Formula  Symmetry  Case  Method  Volume [Å³ per atom]  experimental value
TiWHf2O8  Cmm2  -1.2% uniaxial strain parallel to [001]  PET-OMat-S (machine-learned potential)  12.1  -
Ti4O5  I4/m  at 12 GPa  PET-OMAD-S (machine-learned potential)  9.3  -
zinc-blende SiGe  F-43m  +1.2% biaxial strain in the (110) plane  SCAN  21.7  -
rock-salt ScN  Fm-3m  +2% biaxial strain in the (001) plane  SevenNet-l3i5 (machine-learned potential)  11.8  unstrained ScN (Fm-3m): volume = 11.46 Å³/atom (diffraction)